Simulation summary

| crystal | space group | lab value | functional | remark | result |
|---|---|---|---|---|---|
| KMgInSb2 | I-4m2, tetragonal | - | DFT (r2SCAN) | - | ion-clamped dielectric constant (r²SCAN) 9.75 |
| TlInSnS4 | Pmma, orthorhombic | TlInSnS4 (hexagonal): band gap 1.8 eV | hybrid DFT (HSE06) | - | calculated energy gap 1.97 eV |
| Hg2O | P2/c, monoclinic | - | r2SCAN+rVV10 | - | total magnetic moment per atom 0.00 μB per atom |
| Mg2Ru5Sb3 | R-3m, rhombohedral | - | DFT (r2SCAN) | - | total magnetic moment per atom 0.00 μB per atom |
| Ti3FeB5 | P-3m1, trigonal | - | DFT (r2SCAN) | - | E_f -0.88 eV/atom |
| CuHg2AsSe4 | Cm, monoclinic | - | DFT (r2SCAN) | - | total magnetic moment per atom 0.00 μB per atom |
| MnZnP | P4/nmm, tetragonal | - | r2SCAN+rVV10 | - | E_f -0.33 eV/atom |
| CsCl-type MgRh | - | - | DFT (r2SCAN) | - | total magnetic moment per atom 0.00 μB per atom |
| MoCo2B4 | Immm | volume 8.34 Å³/atom (diffraction) | DFT (PBE) | - | mean atomic volume 8.2 Å3/atom |
| RbMgI3 | Pm-3m | - | DFT (r2SCAN) | - | mean atomic volume 39.7 Å3/atom |
| HfWO5 | C2/c, monoclinic | - | DFT (PBE) | - | calculated energy gap 2.61 eV |
| Ce2Fe4SiP3 | P4mm, tetragonal | - | DFT (r2SCAN) | the magnetic order is undecided | site magnetic moment (max.) 1.53 μ_B; saturation magnetisation μ_0M_s 0.09 T; unsigned degree of spin polarisation at E_F 19 %; FM stabilisation energy against the most favourable competing order -16 meV per magnetic atom |
| CaTiN2 | R-3m | - | hybrid DFT (HSE06) | - | calculated E_g (direct) 2.06 eV |
| K4H3(BH4) | R3m | - | r2SCAN+rVV10 | - | mean atomic volume 17.3 Å3/atom |
| FeBe3 | Pm-3m, cubic | - | DFT (r2SCAN) | - | shear modulus 114 GPa; modulus of elasticity in tension 275 GPa |
| zircon-type ZrSiO4 | - | band gap 7.1 eV (estimate from synchrotron-excited luminescence spectra) | DFT (r2SCAN) | - | calculated energy gap 5.22 eV |
| NiO(OH) | Fdd2, orthorhombic | NiO(OH) (phase not stated): formation enthalpy -391.2 kJ/mol, or -1.014 eV/atom (298 K) | DFT (r2SCAN) | - | E_f -1.07 eV/atom |
| GdLuAu2 | Fm-3m | - | DFT (r2SCAN) | - | total magnetic moment per atom 0.00 μB per atom |
| CuNi2Cl6 | C2/m | - | r2SCAN+rVV10 | - | mean atomic volume 19.8 Å3/atom |
| RuBe2 | P-62m, hexagonal | - | DFT (r2SCAN) | - | density ρ 6.26 g/cc; signed distance to the hull of all other phases (positive above) 357 meV atom⁻¹; cohesive energy (E_coh) 4.61 eV/atom; DOS at the Fermi level 0.46 per eV per atom |
| LiVO2F2 | P21, monoclinic | - | r2SCAN+U | - | E_f -2.70 eV/atom |
| MoAl5B3C | P3m1, trigonal | - | DFT (r2SCAN) | - | total magnetic moment per atom 0.00 μB per atom |
| Sr2FeO3I | Cm, monoclinic | - | r2SCAN+U | - | density ρ 4.51 g/cc; signed distance to the hull of all other phases (positive above) 60 meV atom⁻¹ |
| Zr6RuPd2 | I4/mcm | - | DFT (r2SCAN) | - | density ρ 7.92 g/cc; signed distance to the hull of all other phases (positive above) 53 meV atom⁻¹; cohesive energy (E_coh) 5.84 eV/atom; DOS at the Fermi level 1.23 per eV per atom |
| TiGe2O6 | P42/mnm, tetragonal | - | DFT (r2SCAN) | - | total magnetic moment per atom 0.00 μB per atom |
| NaCrTiO4 | P21/m, monoclinic | - | DFT-LDA | - | total magnetic moment per atom 0.00 μB per atom |
| Ba2MoF6 | Cmce, orthorhombic | - | r2SCAN+U | - | density ρ 4.76 g/cc; signed distance to the hull of all other phases (positive above) 83 meV atom⁻¹ |
| Ag2AuPS4 | C2, monoclinic | - | r2SCAN+rVV10 | - | mean atomic volume 21.3 Å3/atom |
| CrVO4-type VPO4 | - | - | hybrid DFT (HSE06) | - | calculated E_g (direct) 3.20 eV |
| K2Li3Mn4O10 | P1, triclinic | - | r2SCAN+U | - | density ρ 3.50 g/cc |
| RbLi2CuS2 | I4/mmm, tetragonal | - | r2SCAN+rVV10 | - | E_f -1.13 eV/atom |
| NaV2HSe2 | Amm2, orthorhombic | - | r2SCAN+rVV10 | - | density ρ 4.43 g/cc; signed distance to the hull of all other phases (positive above) 13 meV atom⁻¹; cohesive energy (E_coh) 4.03 eV/atom |